We ran RPA@PBEsol on VCuPd2 [I-4m2] (remark: doubtful: it includes the strain energy of another functional's geometry) and found that its E<sub>form</sub> is -0.22 eV/atom.

When La<sub>4</sub>Pd<sub>3</sub>O<sub>8</sub> [I4/mmm, #139] (biaxially strained by +1.6% in the (001) plane, cell otherwise fixed) is calculated with DFT (r2SCAN), the avg. NN distance r<sub>NN</sub> is 2.250 angstrom, the distance from oxygen to the closest atom in its first coordination shell is 2.103 angstrom and the longest O–neighbour distance in the first coordination sphere is 2.418 angstrom.

When Rh<sub>2</sub>In<sub>3</sub> [P-3m1, #164] is calculated with MACE-MPA-0 (machine-learned potential) (remark: without LO-TO splitting), the highest optical phonon frequency at Γ is 175 cm^-1.

When MgNi<sub>3</sub>S<sub>4</sub> [P-43m, #215] (applied [001]–[110] shear of +1.5%) is calculated with PET-OMat-S (machine-learned potential), the energy relative to the unstrained structure is 0.149 meV atom⁻¹ and the τ is 0.190 GPa.

We ran DFT-PBEsol on LaSc<sub>2</sub>AlN<sub>4</sub> [Pmmm, #47] and found that its minimum optical phonon frequency ω<sub>min</sub> at the Γ point (imaginary modes negative) is -296.6 cm^-1.

When RhCu<sub>3</sub> [Pmm2, #25] is calculated with PET-MAD-S 1.6 (machine-learned potential), the bulk elastic modulus is 157 GPa.

Measurements on CaZrO3 (Pnma) find a formation enthalpy of -1767 kJ/mol (298 K, Kubaschewski's thermochemical tables). We ran DFT (r2SCAN) on orthorhombic CaZrO3 [Pnma] and found that its E<sub>form</sub> is -3.60 eV/atom.

When Ga<sub>3</sub>AlAs<sub>2</sub>Sb<sub>2</sub> [P3m1, #156] is calculated with DFT (r2SCAN), the E<sub>form</sub> is -0.34 eV/atom.

We ran hybrid DFT (HSE06) on Lu<sub>2</sub>TeH<sub>4</sub> [R-3m, #166] and found that its theoretical minimum direct energy gap is 2.168 eV and its harmonic average of the effective mass of holes over crystal directions is 0.139 m_e.

When Fe<sub>2</sub>RuGa<sub>3</sub> [P4/mmm, #123] is calculated with hybrid DFT (HSE06) (remark: doubtful: it relaxed to a cell whose proportions differ from the given one's by over 8%), the theoretical band-gap energy is 0.00 eV.

When CdHe<sub>2</sub>SnF<sub>6</sub> [Fm-3m, #225] is calculated with mBJ (remark: doubtful), the harmonic average of the effective mass of holes over crystal directions is 1.221 m_e.

When CsKLi<sub>2</sub>ZrSe<sub>4</sub> [P2, #3] is calculated with hybrid DFT (HSE06) (remark: doubtful: it includes the strain energy of another functional's geometry), the Cs<sub>2</sub>Li<sub>2</sub>ZrSe<sub>4</sub>–K<sub>2</sub>Li<sub>2</sub>ZrSe<sub>4</sub> mixing energy (C222 endmembers as reference) is 2.207 meV atom⁻¹.

We ran SCAN+rVV10 on GeSi7 [P3m1] (on the lattice of SnSi7) and found that its theoretical minimum direct energy gap is 1.074 eV.

When InAg [P6<sub>3</sub>/mmc, #194] is calculated with r2SCAN-L, the atomic volume is 23.4 Å³ per atom.

When cadmium orthosilicate [C2/m, #12] is calculated with DFT-PBEsol, the atomic volume is 10.8 Å³ per atom.

We ran r2SCAN+rVV10 on CsClF<sub>6</sub> [R-3m, #166] and found that its theoretical minimum direct energy gap is 3.587 eV.

When YTiPtPd [F-43m] (on the lattice of YScPtPd) is calculated with vdW-DF2, the D(E) averaged from about 0.2 eV below to about 0.2 eV above E<sub>F</sub> is 1.430 states/eV per atom and the mean carrier speed at the Fermi energy is 2.469 10⁵ m/s.

When Nb<sub>4</sub>B<sub>2</sub>SnTe [P-6m2, #187] is calculated with DFT (r2SCAN), the minimum optical phonon frequency ω<sub>min</sub> at the Γ point (imaginary modes negative) is 88.12 cm^-1.

When Zr2Au3 [P4/nmm] is calculated with vdW-DF-cx, the D(E) averaged from about 0.2 eV below to about 0.2 eV above E<sub>F</sub> is 0.471 states/eV per atom.

We ran rVV10 on SnPb<sub>2</sub>GeSe<sub>8</sub> [P2/m, #10] (remark: doubtful: the cell and its end members may not have kept one structure) and found that its Sn<sub>3</sub>GeSe<sub>8</sub>–Pb<sub>3</sub>GeSe<sub>8</sub> mixing energy (P2/m endmembers as reference) is -3.704 meV atom⁻¹.

We ran SCAN+rVV10 on K<sub>2</sub>ZrTaO<sub>6</sub> [Fm-3m, #225] and found that its D(E) averaged from about 0.2 eV below to about 0.2 eV above E<sub>F</sub> is 0.512 states/eV per atom.

We ran DFT (r2SCAN) on Al<sub>2</sub>SSe<sub>2</sub> [Imm2, #44] and found that its harmonic average of the effective mass of holes over crystal directions is 1.251 m_e.

In the lab, CaO (Fm-3m) at ambient pressure shows a refractive index of 1.837 (single crystal, at 589 nm, 298 K). We ran HSE06+BSE on calcium oxide (P = 12 GPa) and found that its real part of the complex refractive index at 589 nm with excitonic effects is 2.044.

When MgSnTe<sub>2</sub> [R-3m, #166] (P = 1.5 GPa) is calculated with DFT-PBEsol (remark: without LO-TO splitting), the highest optical phonon frequency at Γ is 253 cm^-1.

We ran PET-OMAD-S (machine-learned potential) on Sn<sub>5</sub>GeSi<sub>4</sub>C<sub>2</sub> [Cm, #8] and found that its polycrystalline shear wave velocity is 2.737 km s⁻¹ and its elastic-constant Debye temperature T<sub>D</sub> is 326.7 K.

We ran DFT (LDA) on CaRhP [P63/mmc] and found that its D(E) averaged from about 0.2 eV below to about 0.2 eV above E<sub>F</sub> is 0.638 states/eV per atom.

When CaIn2SnO6 [R3] (at 3 GPa) is calculated with PET-OMat-S (machine-learned potential), the minimum optical phonon frequency ω<sub>min</sub> at the Γ point (imaginary modes negative) is 127.8 cm^-1.

When NaInSiO<sub>4</sub> [I-4, #82] is calculated with TASK, the CBM effective mass is 0.59 m_e.

Experiment gives YVO4 (I41/amd) an optical gap of 4.0 eV (approximate absorption edge). We ran hybrid DFT (HSE06) on wakefieldite (yttrium orthovanadate) and found that its theoretical band-gap energy is 4.59 eV.

When ordered Al<sub>0.25</sub>In<sub>0.75</sub>N [P-43m, #215] is calculated with hybrid DFT (HSE06), the theoretical band-gap energy is 1.55 eV.

When Ta<sub>2</sub>HfSi<sub>2</sub>C<sub>5</sub> [P3m1, #156] is calculated with rVV10, the theoretical band-gap energy is 0.00 eV.

When MgCuAl [P-62m, #189] is calculated with DFT-PBEsol (remark: without LO-TO splitting), the highest optical phonon frequency at Γ is 330 cm^-1.